Rh<sub>2</sub>Nb<sub>2</sub>B<sub>3</sub> (P6<sub>3</sub>/mmc) | r²SCAN | V/N: 11.5 Å³/atom
Al2Mo2O7 (P-1) | r²SCAN | V/N: 10.0 Å³/atom
ordered Na<sub>0.5</sub>Li<sub>0.5</sub>GaTe<sub>2</sub> (I-4) | r²SCANh | V/N: 32.1 Å³/atom
FeBaTe<sub>3</sub> (P4<sub>2</sub>/m) | r²SCAN | V/N: 34.3 Å³/atom
calcium magnesium dioxide (P2/m) | r²SCAN | V/N: 12.6 Å³/atom
GeTaS4 (P3m1) | r²SCAN+rVV10 | V/N: 19.7 Å³/atom
Rh3Sn (I4/mmm) | r²SCAN | V/N: 15.1 Å³/atom
fcc indium metal, treated as non-magnetic | r²SCAN | V/N: 26.2 Å³/atom [experimental value: In (I4/mmm): volume 26.02 Å³/atom (diffraction)]
Mn<sub>2</sub>MgTe<sub>3</sub> (P4/nmm) | r²SCAN+rVV10 | V/N: 27.8 Å³/atom
KNbO2 (P63/mmc) | r²SCAN+rVV10 | V/N: 12.5 Å³/atom
Hg<sub>2</sub>Ag<sub>2</sub>GeO<sub>5</sub> (C2), treated as non-magnetic | r²SCAN+rVV10 | V/N: 15.0 Å³/atom
Sr<sub>3</sub>O<sub>2</sub> (P-1) | r²SCAN | V/N: 24.5 Å³/atom